Calculated properties

Within r2SCAN meta-GGA, La3Au2Ga9 in Immm, no. 71 is found to have an unscreened free-carrier plasma energy ħω_p of 3.89 eV, a lowest principal unscreened plasma frequency of 3.34 eV, a lowest plasmon frequency of 13.53 eV, a Q_LSP (−ε′/ε″) at 633 nm of 0.09, a solar-weighted absorptance of an optically thick sample of 37 % and a daylight transmission at 10 nm thickness of 17 %.

Within r2SCAN meta-GGA, Pt9Ga2Sn in P4/mmm is found to have an ε_2 at 3 eV excluding the intraband (Drude) term of 17 and an ε_2 at 5 eV excluding the intraband (Drude) term of 7.9.

C18H12CrF6 in P-1 was studied in r2SCAN+rVV10, where its energy separation ΔE to the next valence band equals 1.06 eV.

Ca6Sn2ON in Fm-3m, no. 225 was studied in r2SCAN meta-GGA, where its density of states at the Fermi energy including spin-orbit interaction equals 0.43 per eV per atom.

Y3Cu in Immm, no. 71 was studied in r2SCAN meta-GGA, where its per-atom electron population of the occupied Y(4d) states equals 2.1, its occupied Y 4d band center relative to the Fermi level equals -1.16 eV, its per-atom electron population of the occupied Cu(3d) states equals 9.7 and its occupied Cu 3d band center relative to the Fermi level equals -3.12 eV.

Within r2SCAN meta-GGA, La(SeO3)F in P2_1/m, no. 11 is found to have a Se–O nearest-neighbor distance of 1.67 Å and a La–F nearest-neighbor distance of 2.34 Å.

Within r2SCAN meta-GGA, GdY15O24 in C2, no. 5 is found to have a pressure coefficient of the band gap dE_g/dP of 19.7 meV/GPa, a calculated band-gap deformation potential dE_g/d ln V of -2.92 eV, a calculated V(∂E_g^dir/∂V) of -3.31 eV, a volume dependence of the magnetic moment, ∂ln m/∂ln V of 0.01 and a bulk modulus (K) of 149 GPa.

Sc2Zr3Rh2 in C2/m, no. 12 was studied in r2SCAN meta-GGA, where its width of the hyperbolic region equals 0.00 eV and its mean imaginary dielectric constant ε₂ due to interband transitions at wavelengths of 800 to 2500 nm equals 45.

Within r2SCAN meta-GGA, Ti3PdN in Imma, no. 74 is found to have an unscreened free-carrier plasma energy ħω_p of 2.42 eV, a lowest principal unscreened plasma frequency of 1.94 eV, a lowest plasmon frequency of 13.53 eV, a solar-weighted absorptance of an optically thick sample of 46 %, a daylight transmission at 10 nm thickness of 25 % and a width of the hyperbolic region of 0.00 eV.

Within r2SCAN+U, Ca2MnTiO6 in I4/m, no. 87 is found to have a pressure coefficient of the band gap dE_g/dP of 32.5 meV/GPa, a calculated band-gap deformation potential dE_g/d ln V of -6.28 eV, a calculated V(∂E_g^dir/∂V) of -6.28 eV, a volume dependence of the magnetic moment, ∂ln m/∂ln V of 0.41 and a bulk modulus (K) of 193 GPa.

Within r2SCAN meta-GGA, Ca4RuSn in C2/c, no. 15 is found to have a bare plasma frequency ω_pl of 1.94 eV, a square root of the mean-square Fermi velocity of 2.86 ×10⁵ m/s, a ρ_0 × λ of 41.0 ×10⁻¹⁶ Ω m², a min. plasma freq. of 1.53 eV, a largest principal plasma frequency of 2.53 eV and a ρλ product along the best axis of 26.2 ×10⁻¹⁶ Ω m².

Within r2SCAN meta-GGA, Y2MnC4 in P-1 is found to have a single-crystal elastic constant C44 of 68.0 GPa, a single-crystal elastic constant C55 of 59.2 GPa, a single-crystal elastic constant C66 of 56.2 GPa, a single-crystal elastic constant C14 of 7.8 GPa, a single-crystal elastic constant C15 of -2.5 GPa and a single-crystal elastic constant C16 of 8.9 GPa.

FePO4 in Cmcm was studied in r2SCAN+U, where its incompressibility equals 111 GPa. As measured, FePO4 (Cmcm) has a bulk modulus of 104 GPa (high-pressure neutron powder diffraction).

NpBrClF in R3m, no. 160 was studied in r2SCAN+rVV10, where its Np–F nearest-neighbor distance equals 2.38 Å, its Np–Cl nearest-neighbor distance equals 2.94 Å and its Br–F nearest-neighbor distance equals 3.08 Å.

Within r2SCAN+rVV10, C24H32N4O6 in P-1 is found to have a mean Bader basin volume V_Bader of C of 8.3 Å^3, a mean Bader basin volume V_Bader of H of 5.6 Å^3, a mean Bader basin volume V_Bader of O of 17.2 Å^3 and a mean Bader basin volume V_Bader of N of 14.1 Å^3.

In2AlCrS6 in C2/c, no. 15 was studied in r2SCAN meta-GGA, where its single-crystal elastic constant C46 equals 8.3 GPa.